DFT results

| Formula | Space group | Case | experiment | Functional | Remark | Result |
|---|---|---|---|---|---|---|
| C6H4BBrO2 | C2/c | -2.25% biaxial strain in the (001) plane | - | rVV10 | doubtful | hole mass (harmonic mean over directions) 3.002 m_e |
| NaNbSe2 | P-6m2 | - | - | PBEsol | - | hole mass (harmonic mean over directions) 0.749 m_e |
| Ca3YNP2 | Immm | -0.75% uniaxial strain along [001] | - | r²SCAN | - | hole mass (harmonic mean over directions) 0.305 m_e; energy relative to the unstrained cell 0.580 meV/atom; uniaxial stress, positive in tension -1.047 GPa |
| orthorhombic GeS | Pnma | +3.6% shear strain between [010] and [001] | unstrained GeS (orthorhombic layered, Pnma): hole mass = 1.59 m_e (along b, 77 K, ARPES) | rev-vdW-DF2 | - | hole mass (harmonic mean over directions) 0.416 m_e; median energy of the optical transitions 3.648 eV; energy relative to the unstrained cell 3.729 meV/atom; shear stress 1.584 GPa |